Simulation summary

According to PBEsol, YTeO (Cmce) has a DOS within ~0.4 eV of EF of 0.214 states/eV per atom, a G_VRH of 20.33 GPa, a Hill-averaged Young's modulus of 56.67 GPa, an isotropic Poisson ratio (VRH) of 0.394, a longitudinal sound velocity vl (polycrystalline) of 4.261 km/s and a transverse sound velocity vt of the polycrystalline aggregate of 1.784 km/s. According to vdW-DF3-opt2, NbVN (P4/nmm) has a formation energy of -1.02 eV atom⁻¹. According to r2SCAN, CsRb3As4H4 (P1) has a harmonic mean of the directional hole effective masses of 0.546 m0, a maximum phonon frequency at Γ (simulation cell) of 2032 cm-1 and a mixing energy relative to CsAsH and RbAsH in the C2/m structure of 4.113 meV/atom. According to SOGGA, KNaZn2Sb2 (P-3m1) has a formation energy of -0.27 eV atom⁻¹. At the r²SCAN+D3(BJ) level, 1T-SnSe2 (P-3m1) (+3% biaxial strain in the (0001) plane) shows a total energy per atom referenced to zero strain of 17.42 meV/atom and a ⟨σ∥⟩ (tension positive) of 3.392 GPa. At the r2SCAN level, K2HgSiS3Se (Cm) shows a conduction-band effective mass of 0.26 m0. At the PBEsol+SOC level, L12 Pt3Ag (Pm-3m) (biaxially strained by +2.4% in the (001) plane) shows a theoretical energy gap of 0.00 eV. At the PBEsol level, CdCu4 (I4/m) shows a volume of 12.9 Å3/atom. According to PBEsol, Mg2CoSn (P63/mmc) (uniaxial strain ∥ [11-20]: +2%) has a wavenumber of the lowest-lying optical phonon at the Brillouin zone centre (negative if imaginary) of 79.27 cm-1. At the r²SCAN+rVV10 level, Ta2FeCoNi4 (Cmmm) shows a DOS within ~0.4 eV of EF of 0.595 states/eV per atom, a near-EF spin polarization of -48.71 % and a largest local magnetic moment (spin contribution) of 2.119 Bohr magnetons. At the HSE06 level, AgZrRuRh (F-43m) shows an elastic modulus C44 of 79.97 GPa and an isotropic Poisson ratio (VRH) of 0.365. According to PBEsol, Hf3MoC4 (Pm-3m) has a formation energy of -0.72 eV atom⁻¹. At the PET-OMAD-S (machine-learned potential) level, TaCu2 (Immm) shows a formation energy of 0.09 eV atom⁻¹. According to PBEsol, BAl3P3Sb (Pmm2) has a bulk elastic modulus of 85 GPa. According to HSEsol, Cs2KAgF6 (Fm-3m) (remark: doubtful: a missing or small moment may come from starting with too little spin, or none) has a theoretical energy gap of 0.00 eV. At the PBEsol level, NbIrAgPt (Pmmm) shows a DOS within ~0.2 eV of EF of 1.053 states/eV per atom, an average Fermi velocity of 2.920 10⁵ m/s, a G_VRH of 69.29 GPa, a Hill-averaged Young's modulus of 190.2 GPa, an orientationally averaged unscreened plasma frequency of 4.715 eV and a direction-averaged ρλ of 8.394 10⁻¹⁶ Ω m². At the PBEsol level, SrCaGe2 (Amm2) shows a volume of 26.0 Å3/atom. At the PET-OMAD-S (machine-learned potential) level, BaSrBeAs2 (Cmc21) shows a wavenumber of the lowest-lying optical phonon at the Brillouin zone centre (negative if imaginary) of 52.45 cm-1. At the PBEsol level, Ca2AgGa (Fm-3m) shows a wavenumber of the lowest-lying optical phonon at the Brillouin zone centre (negative if imaginary) of 68.85 cm-1, an electron-phonon mass enhancement parameter λ of 0.427 and a conduction-electron mean free path at room temperature of 6.488 nm. At the MACE-MPA-0 (machine-learned potential) level, CuNi2Co3 (P4/mmm) (same cell size and shape as PtNi2Co3) (remark: without LO-TO splitting) shows a highest phonon wavenumber at q = 0 (without LO–TO splitting) of 214 cm-1. At the PBEsol level, Cs2SnSe3 (Cmcm) shows a volume of 37.2 Å3/atom. Measurements on Cs2SnSe3 (C2/m) find a volume of 41.20 Å³/atom (diffraction). According to r2SCAN, InAlWO6 (P-31c) (biaxially strained by +1% in the (0001) plane) has a volume of 11.1 Å3/atom. According to mBEEF, SrPt2Ga3 (P6/mmm) has a formation energy of -0.76 eV atom⁻¹. At the LDA level, ScMg3AlO6 (R3m) shows a harmonic mean of the directional hole effective masses of 1.250 m0. At the PBEsol level, In4GeSb2Se (I-42m) shows a bulk elastic modulus of 44 GPa. At the HSE06 level, FeCo2Pb (Fm-3m) shows a theoretical energy gap of 0.00 eV. At the r2SCAN level, HfRhPtAu (Pmmm) shows a DOS within ~0.2 eV of EF of 0.086 states/eV per atom. According to HSE06, TiNb2CN2 (I4mm) has a DOS within ~0.2 eV of EF of 0.312 states/eV per atom. According to r2SCAN, TiNbRh4Al2 (Pmm2) has a density of 8.573 g/cm3, a mean nearest-neighbour distance of 2.578 Å, an a of 3.868 Å, a b of 4.025 Å, a cell length c of 7.545 Å and an average of the 12 shortest interatomic distances from the Rh site of 2.750 Å. According to PET-MAD-S 1.6 (machine-learned potential), LaYCu2Si2 (P-3m1) has a volume of 20.1 Å3/atom. At the HSE06+D3(BJ) level, WHfMo2S8 (P-6m2) shows a wavenumber of the lowest-lying optical phonon at the Brillouin zone centre (negative if imaginary) of 20.19 cm-1. At the r²SCAN+rVV10 level, Y5ScWO12 (P1) shows a formation energy of -3.68 eV atom⁻¹.